According to PBEsol, SnPbZrTiO6 in Imm2 has a lattice parameter a of 5.607 Å, a lattice parameter b of 5.662 Å, a cell length c of 8.415 Å, a density ρ of 6.974 g/cm^3 and a mean NN distance of 2.026 Å.

According to PBEsol, Ge5C3 in Pmm2 has a lattice parameter a of 3.335 Å, a lattice parameter b of 6.967 Å, a cell length c of 4.844 Å, a density ρ of 5.891 g/cm^3 and a mean NN distance of 2.049 Å.

According to PBEsol, Lu4IrAuAg2 in R-3m has a lattice parameter a of 4.859 Å, a cell length c of 23.76 Å, a density ρ of 13.38 g/cm^3, a mean NN distance of 2.915 Å, a minimum distance from Ag to its nearest neighbors of 2.928 Å and a largest Ag–ligand distance in the first coordination shell of 3.460 Å.

At the r2SCAN level, anti-Ruddlesden-Popper Ba4Sb2O in I4/mmm (+1.5% uniaxial strain along [110]) shows a lattice parameter a of 5.306 Å, a cell length c of 18.29 Å, a density ρ of 5.218 g/cm^3, a mean NN distance of 3.032 Å, a minimum distance from O to its nearest neighbors of 2.653 Å and a largest O–ligand distance in the first coordination shell of 2.653 Å. In experiments on unstrained Ba4Sb2O (I4/mmm), a = 5.116, c = 17.946 Å (diffraction).